Computed values

K$_2$CaF$_4$ in I4/mmm | SevenNet-l3i5 (machine-learned potential) | atomic volume: 19 A^3/atom
fluorite CaF$_2$, +1.5% (001) biaxial strain | GGA-PBEsol | atomic volume: 14 A^3/atom [experiment: unstrained CaF2 (Fm-3m): volume = 13.50 Å³/atom (100 K, diffraction)]